Simulation summary

* monoclinic CsH2PO4 (P2_1/m): BEEF-vdW elastic constant C33 31.7 GPa, elastic constant C44 10.0 GPa, elastic constant C66 6.2 GPa
* rock-salt RbCl: RPBE elastic constant C33 22.6 GPa, elastic constant C44 5.3 GPa, elastic constant C66 5.3 GPa; vs measured: C44 4.7 GPa (rock salt, single crystal)
* CdSb-type ZnSb: r2SCANh elastic constant C33 103 GPa, elastic constant C44 24.2 GPa, elastic constant C66 39.6 GPa
* face-centered cubic Rh: vdW-DF3-opt2 elastic constant C33 439 GPa, elastic constant C44 196 GPa, elastic constant C66 196 GPa; vs measured: C44 184 GPa (single crystal)
* sursassite (Mn2Al3Si3O11(OH)3): BEEF-vdW elastic constant C33 249 GPa, elastic constant C44 54.0 GPa, elastic constant C66 83.8 GPa
* Zr2SnC MAX phase: BLYP elastic constant C33 208 GPa, elastic constant C44 72.0 GPa, elastic constant C66 70.2 GPa
* beryl (Be3Al2Si6O18): rev-vdW-DF2 elastic constant C33 267 GPa, elastic constant C44 60.2 GPa, elastic constant C66 83.0 GPa; vs measured: C33 257 GPa (beryl), C44 65.3 GPa (beryl, single crystal, 298 K), C66 97.25 GPa (beryl)
* orthorhombic BaV2O6·H2O (P2_12_12_1): DFT (LDA) elastic constant C33 37.7 GPa, elastic constant C44 15.9 GPa, elastic constant C66 27.3 GPa
* otavite (CdCO3): optB88-vdW elastic constant C33 99.5 GPa, elastic constant C44 34.4 GPa, elastic constant C66 44.0 GPa
* tetragonal Be4B (P4/nmm): rev-vdW-DF2 elastic constant C33 304 GPa, elastic constant C44 173 GPa, elastic constant C66 106 GPa
* Mn3Al2Si3O12 (Ia-3d): BLYP elastic constant C33 256 GPa, elastic constant C44 76.0 GPa, elastic constant C66 76.0 GPa; vs measured: C44 95 GPa (295 K, Brillouin scattering)
* PdCrO2 (R-3m): SCAN elastic constant C33 563 GPa, elastic constant C44 52.3 GPa, elastic constant C66 78.9 GPa
* cubic AlSb (F-43m): r2SCAN+rVV10 elastic constant C33 87.2 GPa, elastic constant C44 41.2 GPa, elastic constant C66 41.2 GPa; vs measured: C44 41.6 GPa (300 K)
* ZnAl2O4 spinel (Fd-3m): B3LYP elastic constant C33 296 GPa, elastic constant C44 151 GPa, elastic constant C66 151 GPa; vs measured: C44 139 GPa (spinel, single crystal, 298 K, Brillouin scattering)
* cubic CoS2 (Pa-3): DFT-r2SCAN elastic constant C33 185 GPa, elastic constant C44 77.6 GPa, elastic constant C66 77.6 GPa
* cubic KZnF3: rVV10 elastic constant C33 133 GPa, elastic constant C44 31.9 GPa, elastic constant C66 31.9 GPa; vs measured: C44 38.1 GPa